Crystal & Space group & System & Theory & Remark & Result & measured \\
\hline
β-indium monoselenide & - & under 0.5 GPa & PBE+D3(BJ) & - & lattice constant a 4.003 Å; lattice constant c 16.57 Å; density 5.600 g/cm³; mean distance to the nearest neighbour 2.648 Å; shortest distance from Se to its first shell of neighbours 2.648 Å; longest distance from Se to its first shell of neighbours 2.648 Å & InSe (P63/mmc) at ambient pressure: a = 4, c = 16.62 Å (powder, X-ray diffraction); InSe (hexagonal, P63/mmc) at ambient pressure: density = 5.55 g/cm³ \\
cubic Zr$_{4}$Co$_{4}$BiSb$_{3}$ (zirconium cobalt bismuth antimonide) & P$\bar{4}$3m & - & PET-OMat-S (machine-learned potential) & - & energy of formation -0.67 eV/atom & - \\
CdZnSe2 & R3m & +4.5% biaxial strain in the (0001) plane, other dimensions held & PBE+D3(BJ) & - & calculated band gap 0.61 eV & unstrained CdZnSe2 (alloy, F-43m): band gap = 2.1 eV (experimental value quoted from Adachi's 2009 compilation) \\
BiAs3Se2Te4 & - & sheet & PET-MAD-S 1.6 (machine-learned potential) & without LO-TO splitting & top optical phonon 221 cm-1 & - \\
hexagonal Be-Mg compound BeMg & P$\bar{6}$m2 & under 8 GPa & LDA & - & lattice constant a 2.727 Å; lattice constant c 4.069 Å; density 2.111 g/cm³; mean distance to the nearest neighbour 2.573 Å; mean distance from the Mg site to its 12 nearest neighbours 2.650 Å & - \\
hexagonal tantalum diselenide & P6$_{3}$/mmc & under 2 GPa & LDA & - & volume 20.1 Å³/atom & TaSe2 (P63/mmc) at ambient pressure: volume = 21.58 Å³/atom (diffraction) \\
tetragonal ordered Zr$_{0.75}$Hf$_{0.25}$O$_{2}$ & P$\bar{4}$m2 & - & GW (G₀W₀@PBE) & - & calculated band gap 5.68 eV & - \\
B2NSb & P3m1 & - & PET-OMat-S (machine-learned potential) & - & volume 12.0 Å³/atom & - \\
monoclinic N1 S1 Ta1 & P2$_{1}$/c & - & LDA & - & density 9.611 g/cm³; mean distance to the nearest neighbour 2.193 Å; lattice constant a 5.226 Å; lattice constant b 5.572 Å; lattice constant c 5.444 Å; β of the conventional cell 98.18 ° & - \\
monoclinic TaVMoSi$_{6}$ (tantalum vanadium molybdenum silicide) & P2 & -2.4% (001) biaxial strain & PET-OMat-S (machine-learned potential) & - & volume 13.2 Å³/atom & - \\
CaTiCo10 & P6/mmm & - & PBE & doubtful & density of states within about 0.4 eV of the Fermi level 1.372 states/eV per atom; spin polarisation near the Fermi level -67.38 %; largest spin moment on one atom 1.611 μB & - \\
rhombohedral Zr-Rh-Au-Sn compound Zr$_{2}$RhAuSn$_{2}$ & R3m & - & PBEsol & - & elastic constant C13 88.62 GPa; elastic constant C33 222.6 GPa; elastic constant C44 58.16 GPa; Poisson's ratio (Hill average) 0.302; longitudinal speed of sound in a polycrystal 4.787 km/s; transverse speed of sound in a polycrystal 2.549 km/s & - \\
trigonal Cd2 S3 Se1 Zn2 & P3m1 & +1.5% biaxial strain in (0001), no Poisson relaxation & PBEsol & - & mean distance to the nearest neighbour 2.419 Å; shortest distance from S to its first shell of neighbours 2.322 Å; longest distance from S to its first shell of neighbours 2.525 Å & - \\
Ga1 Sb3 Se4 Te2 & - & 2D sheet, +3% in-plane biaxial strain & PBE & - & mean distance to the nearest neighbour 2.730 Å; height between the outermost atoms 7.556 Å; shortest distance from Ga to its first shell of neighbours 2.459 Å; longest distance from Ga to its first shell of neighbours 3.831 Å & - \\
rhombohedral Bi2 Ge1 Te4 & R$\bar{3}$m & - & rev-vdW-DF2 & - & calculated band gap 0.00 eV & band gap = 0.23 eV \\
orthorhombic ordered Ta$_{0.5}$Nb$_{0.5}$P & Imm2 & +1% (100) biaxial strain & PET-OMat-S+D3(BJ) (machine-learned potential) & - & lowest optical phonon at the zone centre (negative if imaginary) 161.1 cm⁻¹ & - \\
In2GeSiO7 & Cm & +3.6% biaxial strain in the (001) plane & HSE06@PBE & - & calculated smallest direct gap 3.602 eV & - \\
A15 V$_{3}$Sn & Pm$\bar{3}$n & - & PBE & - & density of states within about 0.2 eV of the Fermi level 1.486 states/eV per atom & - \\
monoclinic Cd3 S1 Te2 & Cm & -2.4% (001) biaxial strain & PBE & doubtful: the gap is so narrow that the bands may be inverted & hole mass (harmonic mean over directions) 0.124 m_e & - \\
tetragonal Sr$_{2}$ZrSnO$_{6}$ (strontium zirconium tin oxide) & I4/m & - & SevenNet-l3i5 (machine-learned potential) & without LO-TO splitting & top optical phonon 766 cm-1 & - \\
monoclinic AuHgPbP$_{2}$ (gold mercury lead phosphide) & Cm & - & PBE & - & density of states within about 0.2 eV of the Fermi level 0.328 states/eV per atom & - \\
ZrWO5 & Pmm2 & - & PET-OMat-S (machine-learned potential) & - & volume 13.7 Å³/atom & - \\
orthorhombic C1 Mo1 Sn1 Ti1 & Pmm2 & - & PBEsol & - & energy of formation 0.75 eV/atom & - \\
altaite (lead telluride) & - & +1% (001) biaxial strain & PBE & - & volume 36.0 Å³/atom & unstrained PbTe (Fm-3m): volume = 33.90 Å³/atom (diffraction) \\